DFT results

NaAg2ScCl6 (R-3), [1-100] axis strained uniaxially by +1% / r²SCAN / V/N: 24 Å^3/atom
CeY3Ag2 (P4/mmm) / DFT-LDA / V/N: 24 Å^3/atom
TiAl3-type TaNi3, +2.4% (100) biaxial strain / PET-OMat-S (machine-learned potential) / V/N: 13 Å^3/atom [measured: unstrained TaNi3 (I4/mmm): volume = 12.26 Å³/atom (diffraction)]
CsKPdCl4 (Pmmm), +1.5% (001) biaxial strain / GGA-PBEsol / V/N: 33 Å^3/atom
Zr3S2Se4 (R3) / DFT-LDA / V/N: 23 Å^3/atom
ordered Mg3Ga0.5Al0.5 (P4/mmm) / GGA-PBEsol / V/N: 20 Å^3/atom
AgCuAl4 (P4/mmm) / r2SCAN+D3(BJ) / V/N: 17 Å^3/atom
Mg2BeN2 (I4/mmm) / GGA-PBEsol / V/N: 11 Å^3/atom
CsMg4PAs2 (P4/mmm), -2% (100) biaxial strain / DFT-LDA / V/N: 24 Å^3/atom
wurtzite ZnSe / r²SCAN / V/N: 23 Å^3/atom [measured: volume = 22.39 Å³/atom (diffraction)]
ordered Mg0.5Zn0.5O (Pmc2_1) / GGA-PBEsol / V/N: 12 Å^3/atom
Zr4PdAu (P4/mmm) / BEEF-vdW / V/N: 21 Å^3/atom
MoMnFeAl (P4mm) / MACE-MPA-0 (machine-learned potential) / V/N: 13 Å^3/atom
ScInAl2N4 (P-4m2), at 10 GPa / GGA-PBEsol / V/N: 12 Å^3/atom
15R-SiC / Tersoff (force field) / V/N: 10 Å^3/atom [measured: SiC (P3m1): volume = 10.34 Å³/atom (diffraction)]
RuRh2Al3 (P4/mmm) / TPSS / V/N: 13 Å^3/atom